First-principles data

Compound	Symmetry	Case	Theory	Remark	Result	lab value
Ge5SSe2Te2	Cm	(010) slab, 8.0 Å film	DFT (LDA)	-	electron affinity 4.46 eV	-
Li3Bi	P6_3/mmc	(0001) slab, 12.7 Å film	DFT-PBEsol	-	γ_surf 0.37 J/m2	-
fluorite CaF2	-	(111) slab, 15.7 Å film	HSE06@PBE	-	computed band-gap energy 8.79 eV	bulk CaF2 (Fm-3m): optical gap = 11.11 eV (single crystal, synchrotron normal-incidence reflectance)
W3Ag	Pm-3m	(111) slab, 6.9 Å film	BLYP	-	work function φ 4.55 eV	-
Al3V3N8	R3	-	SevenNet-l3i5 (machine-learned potential)	-	bulk modulus B 141 GPa	-
Ta2NbIr	Fm-3m	Pd substituting for Ir, 25% Pd	WC	-	DOS within ~0.4 eV of EF 0.664 states/eV per atom	-
Ti5CoIn2N2	I4/mmm	-	SevenNet-l3i5 (machine-learned potential)	not the ground state	Voigt–Reuss–Hill shear modulus 48.97 GPa; E_VRH 131.5 GPa; highest zone-center phonon frequency of the computed cell 491.3 cm^-1; ν (Hill average) 0.343; speed of sound (longitudinal, polycrystalline) 5.626 km/s; speed of sound (shear waves, polycrystal) 2.749 km/s	-
GaAlO3	R3c	(11-20) slab, 4.9 Å film	HSE06@PBE	-	computed band-gap energy 3.52 eV	GaAlO3 (alloy, R-3c): band gap = 6.45 eV (film, XPS energy-loss onset)
NaLiH4N2	Fdd2	(010) slab, 10.5 Å film	HSEsol	-	computed band-gap energy 3.57 eV	-
Mn3As2	C2/m	-	DFT (LDA)	-	net magnetic moment μ 1.04 μ_B/atom	net moment = 0.198 μB/atom (in a field of 10 kOe, at a low temperature, by magnetometry, on a powder)
CsI3	Pnma	S_I (4-fold site), 1 in 24	DFT-PBEsol	-	unit cell dimension a 10.63 Å; b lattice parameter 6.819 Å; cell parameter along the c axis 10.26 Å; average nearest-neighbor distance at the 2-coordinate dopant site 2.635 Å; relative variation of the volume per atom -0.082 %	-
ordered Mg0.5Zn0.5O	I4_1/amd	(001) slab, 4.3 Å film	DFT-PBEsol	-	average nearest-neighbour interatomic distance 2.108 Å; z_max − z_min of the slab's atomic positions 2.258 Å; shortest interatomic distance 2.098 Å	-
Sn2ZrTiO6	R3m	-	PW91	-	computed largest gap near EF 2.136 eV; computed E_gap (HOMO-LUMO) 2.136 eV	-
RuNiSi4	P4/mmm	-	DFT-PBE	-	average volume per atom 14.3 Å3/atom	-
SrGa2	P6/mmm	-	DFT-PBEsol	-	DOS within ~0.4 eV of EF 0.453 states/eV per atom	-
ordered Ta0.5Nb0.5Ru	P4/mmm	-	PET-OMat-S (machine-learned potential)	-	average volume per atom 16.2 Å3/atom	-
ZrNb3C2N2	P3m1	neutral V_N (next to 6 Nb), 32-atom cell	DFT (r2SCAN)	-	DOS within ~0.4 eV of EF 0.354 states/eV per atom	-
GaBP2	P3m1	Mg_Ga, 1 in 9	PET-OMat-S (machine-learned potential)	-	substitution energy E_sub 0.73 eV	-
BaMg2Tl	Fm-3m	-	DFT (r2SCAN)	-	DOS within ~0.4 eV of EF 0.387 states/eV per atom	-
Cd2PCl	-	(11-20) film, about 9 Å thick (on the ordered crystal's own axes)	HSE06@PBE	-	electron affinity 4.13 eV	-
Nb3TiO8	Cmmm	-	PW91	doubtful: it includes the strain energy of another functional's geometry	ΔEf -2.76 eV per atom	-
Ta3Nb4VC8	Cm	-	MACE-MPA-0 (machine-learned potential)	-	bulk modulus B 305 GPa	-
CdI2-type MgI2	P-3m1	two-dimensional crystal, 2 layers	CHGNet 0.3.0+D3(BJ) (machine-learned potential)	-	energy of cleavage 0.27 J/m2	-
CoNiGeSi	P21	(100) surface, 9.2 Å film	DFT-PBE	-	computed band-gap energy 0.00 eV	-
NiGe	Pmmn	(010) slab, 8.4 Å film	DFT-PBEsol	-	DOS within ~0.2 eV of EF 0.364 states/eV per atom	-
B19 TiPt	-	neutral V_Pt, 32-atom cell	DFT (r2SCAN)	-	average outward breathing displacement of the defect's nearest neighbours -0.030 Å; maximum change in position of a host atom 0.124 Å	-
RhSi	P2_1/c	-	DFT-PBEsol	doubtful	DOS within ~0.2 eV of EF 0.092 states/eV per atom	-
Sc2CSe	R-3m	(11-20) slab, 3.5 Å film	DFT-PBE	-	electron affinity 2.68 eV	-
211 MAX phase Nb2AlC	-	neutral H_i, 32-atom cell, from the pure elements	PET-OMAD-S (machine-learned potential)	-	defect formation enthalpy ΔHf 0.01 eV	-
WMo2S3Se3	Cm	two-dimensional crystal, 2 layers	optB88-vdW	doubtful	electron affinity 3.67 eV	-
ZrS	P6_3/mmc	(10-10) slab, 5.8 Å film	DFT-PBEsol	-	work function φ 3.77 eV	-
Fe2CoPd	Cmcm	-	optB88-vdW	doubtful: it includes the strain energy of another functional's geometry	ΔEf 0.06 eV per atom	-